First-principles data

formula, symmetry, theory, V/N [Å³ per atom], measured
InBi, P4/nmm, PBE, 32, volume = 29.88 Å³/atom (diffraction)